Within PBE0, Ba2TlNbO6 [Fm-3m, cubic] is found to have a cell volume per atom of 14.8 Å³/atom. Within PBEsol, WPt3In2 [P4/mmm, tetragonal] is found to have a cell volume per atom of 16.6 Å³/atom. SrCdO2 [R-3m] was studied in r2SCAN, where its cell volume per atom equals 15.0 Å³/atom. Within Stillinger-Weber (force field), ordered Cd0.75Zn0.25S [P-43m, cubic] (3 GPa) is found to have a cell volume per atom of 22.5 Å³/atom. ScPd2Ga2 [P-3m1, trigonal] was studied in revTPSS, where its cell volume per atom equals 17.3 Å³/atom. Ti2TaLi [P4/mmm, tetragonal] was studied in PBEsol, where its cell volume per atom equals 17.6 Å³/atom. Within BEEF-vdW, Sc2ZrPt3 [Immm, orthorhombic] is found to have a cell volume per atom of 19.3 Å³/atom. Within PET-OMat-S (machine-learned potential), NbNiSi2 [P4/nmm, tetragonal] is found to have a cell volume per atom of 13.9 Å³/atom. Within PBEsol, BaInPdCd [R3m, rhombohedral] is found to have a cell volume per atom of 27.6 Å³/atom. Within WC, TiCu2Ga [F-43m, cubic] is found to have a cell volume per atom of 13.3 Å³/atom. Within BLYP, Pb5Se4Te [C2/m] (+1.5% uniaxial strain along [001]) is found to have a cell volume per atom of 33.5 Å³/atom. ordered Mg0.25Cd0.75S0.75Se0.25 [P3m1, trigonal] ((0001) biaxial strain, ε = +1.2%) was studied in PET-MAD-S 1.6 (machine-learned potential), where its cell volume per atom equals 25.8 Å³/atom. LaFBrI [R3m, rhombohedral] was studied in LDA, where its cell volume per atom equals 27.1 Å³/atom. Mg2Cd5Te7 [R3m, rhombohedral] was studied in r2SCAN, where its cell volume per atom equals 34.8 Å³/atom. Within PET-OMat-S (machine-learned potential), HgZn5S3Se3 [P3m1] is found to have a cell volume per atom of 23.0 Å³/atom. indium niobate [P2/c, monoclinic] was studied in PET-OMAD-S (machine-learned potential), where its cell volume per atom equals 12.1 Å³/atom. When InNbO4 (P2/c) is measured, the volume is 11.96 Å³/atom (diffraction). Within PET-OMat-S (machine-learned potential), In2AlAs2Sb [Cm, monoclinic] is found to have a cell volume per atom of 29.5 Å³/atom. LiAgTe [F-43m, cubic] was studied in PET-OMAD-S (machine-learned potential), where its cell volume per atom equals 23.1 Å³/atom. ZrTaCoSi2 [F222, orthorhombic] was studied in r2SCAN (remark: doubtful), where its cell volume per atom equals 15.9 Å³/atom. Within optB88-vdW, ZrSn2S4Se2 [P3m1] (+1.5% uniaxial strain along [11-20]) is found to have a cell volume per atom of 24.7 Å³/atom. zinc titanium nitride [I-42d, tetragonal] ((001) biaxial strain, ε = +1.5%) was studied in PET-OMat-S (machine-learned potential), where its cell volume per atom equals 12.4 Å³/atom. ordered Mg0.25Cd0.25Zn0.5Se [Amm2, orthorhombic] was studied in LDA, where its cell volume per atom equals 24.4 Å³/atom. Within optB88-vdW, yttrium monotelluride [P4/nmm, tetragonal] is found to have a cell volume per atom of 29.4 Å³/atom. Measurements on YTe (Fm-3m) find a volume of 28.30 Å³/atom (diffraction). BaAg2Sn2 [I4/mmm, tetragonal] ((100) biaxial strain, ε = +1.5%) was studied in HISS, where its cell volume per atom equals 27.6 Å³/atom. As measured, unstrained BaAg2Sn2 (I4/mmm) has a volume of 26.26 Å³/atom (diffraction). MgScS2 [R-3m] was studied in r2SCAN, where its cell volume per atom equals 17.7 Å³/atom. Within PBEsol, Pt5Tl [Cmmm, orthorhombic] is found to have a cell volume per atom of 16.0 Å³/atom. SnSi4C [Imm2, orthorhombic] (4 GPa) was studied in LDA, where its cell volume per atom equals 17.4 Å³/atom. Within r2SCAN0, MgAg2SnS4 [P-42m, tetragonal] is found to have a cell volume per atom of 23.7 Å³/atom. Within PBEsol, AgGaSSe [I2_12_12_1, orthorhombic] is found to have a cell volume per atom of 22.5 Å³/atom. PdIn2 [I4/mcm] was studied in PET-OMat-S (machine-learned potential), where its cell volume per atom equals 21.3 Å³/atom. ordered MgS0.5Te0.5 [I-42d, tetragonal] (3 GPa) was studied in PET-OMAD-S+D3(BJ) (machine-learned potential), where its cell volume per atom equals 25.0 Å³/atom. Within HSE06, Hf2Nb7 [C2/m, monoclinic] is found to have a cell volume per atom of 18.8 Å³/atom.